First-principles data

| formula | symmetry | system | measured | functional | remark | result |
|---|---|---|---|---|---|---|
| Ba2ZnMoO6 | Fm-3m | holes | - | r2SCAN with spin–orbit coupling | - | Seebeck coefficient at 600 K and a carrier concentration of 1e+18 cm⁻³ 816 μV/K; Seebeck coefficient at 600 K and a carrier concentration of 1e+19 cm⁻³ 618 μV/K; Seebeck coefficient at 600 K and a carrier concentration of 1e+20 cm⁻³ 420 μV/K; Seebeck coefficient at 600 K and a carrier concentration of 1e+21 cm⁻³ 224 μV/K |
| monoclinic Lu1 Nb1 O6 Sr2 | No. 14 | p-type conduction | - | r2SCAN with spin–orbit coupling | - | Seebeck coefficient at 300 K and a carrier concentration of 1e+18 cm⁻³ 719 μV/K; Seebeck coefficient at 300 K and a carrier concentration of 1e+19 cm⁻³ 522 μV/K; Seebeck coefficient at 300 K and a carrier concentration of 1e+20 cm⁻³ 330 μV/K; Seebeck coefficient at 300 K and a carrier concentration of 1e+21 cm⁻³ 163 μV/K |
| elpasolite caesium silver indium chloride | - | - | - | r2SCAN and r2SCAN+rVV10 | - | optical permittivity ε_opt 3.44; vibrational part of the static dielectric constant 4.42; refractive index n 1.85; birefringence 0.000; R (below E_g) 0.090; α_e 30.3 Å³ per formula unit |
| cubic Pt1 Si1 Sr1 | No. 198 | - | - | DFT-r2SCAN | - | temperature coefficient of resistivity at 300 K 0.38 % per K; electrical resistivity at 77 K 3.6 μΩ cm; resistivity of a 8 nm nanowire along the most favorable of the three axes at 300 K 59 μΩ cm; current-weighted average electron MFP ⟨ℓ⟩ at 300 K 18 nm; Drude relaxation time at 300 K 28 fs; electronic heat conductivity λ_e at 300 K by the Wiedemann–Franz–Lorenz law 32 W/mK |
| SrLa2ZrO6 | R3 | - | - | DFT-r2SCAN | - | largest squared electromechanical coupling factor for thickness-shear vibration 2.7 %; highest transverse thin-film piezoelectric coefficient e_31,f 0.35 C/m2; energy-harvesting figure of merit FOM_max 0.73 GPa |
| Bi2(SeO4)(TeO3)2 | C2/c | - | volume = 14.83 Å³/atom (173 K, diffraction) | DFT-r2SCAN | - | mean atomic volume 15.6 Å³ per atom |
| rhombohedral Mg1 O8 S2 Sr1 | No. 148 | p-type conduction | - | HSE06 with spin–orbit coupling | The holes are so heavy that they may hop rather than move in bands, which the calculation assumes | Seebeck coefficient at 600 K and a carrier concentration of 1e+18 cm⁻³ 882 μV/K; Seebeck coefficient at 600 K and a carrier concentration of 1e+19 cm⁻³ 684 μV/K; Seebeck coefficient at 600 K and a carrier concentration of 1e+20 cm⁻³ 486 μV/K; Seebeck coefficient at 600 K and a carrier concentration of 1e+21 cm⁻³ 290 μV/K |
| tetragonal Co1 Cr1 O6 Sb1 | No. 102 | T/K = 600 | - | r2SCAN+U | - | a-axis κ_ph within one 100 nm crystallite 6.8 W/mK; lattice contribution to the thermal conductivity along b within one grain of size 100 nm 6.8 W/mK; lattice thermal conductivity κ_L of an individual 100 nm crystallite along the c axis 7.0 W/mK |
| monoclinic Co3 La1 O6 | No. 12 | - | - | r2SCAN+U | - | average on-site harmonic force constant for lanthanum 156 N/m; average on-site harmonic force constant for cobalt 508 N/m; average on-site harmonic force constant for oxygen 257 N/m |
| monoclinic PrNbO4 (praseodymium orthoniobate) | No. 15 | - | - | DFT-r2SCAN | without LO-TO splitting | highest optical phonon frequency at Γ 811 1/cm |
| monoclinic Mn2 O8 V3 | No. 12 | T/K = 300 | - | r2SCAN+U | - | a-axis phonon thermal conductivity κ_ph 5.2 W/mK; lattice contribution to the b-axis thermal conductivity 5.0 W/mK; lattice thermal conductivity κ_l in the c direction 6.8 W/mK |
| monoclinic Ba2 O3 Zn1 | No. 15 | p-type conduction | - | HSE06 with spin–orbit coupling | The holes are so heavy that they may hop rather than move in bands, which the calculation assumes | highest power factor normalised by the relaxation time at 300 K 13 ×10¹⁰ W/(m K² s); highest power factor normalised by the relaxation time at 600 K 17 ×10¹⁰ W/(m K² s); highest power factor normalised by the relaxation time at 900 K 18 ×10¹⁰ W/(m K² s) |
| monoclinic O7 Si2 Sn1 Zr1 | No. 5 | - | - | DFT-r2SCAN | signs depend on the cell's orientation | piezo constant e34 0.12 C/m2; piezo constant e36 -0.27 C/m2 |
| Co2Ge | Pnma | at 600 K | - | DFT-r2SCAN | - | phonon frequency at which cumulative κ_lat reaches 50% of the total 85 1/cm; phonon frequency at which cumulative κ_lat reaches 90% of the total 216 1/cm |
| tetragonal Cu2 In1 Tm2 | No. 127 | - | - | DFT-r2SCAN | - | rms atomic displacement of thulium per Cartesian direction at 0 K 0.035 Å; rms atomic displacement of copper per Cartesian direction at 0 K 0.047 Å; rms atomic displacement of indium per Cartesian direction at 0 K 0.041 Å |
| hexagonal Cu2 Th1 | No. 191 | - | - | DFT-r2SCAN | - | a-axis plasma energy 5.1 eV; ω_p (E ∥ c) 4.0 eV |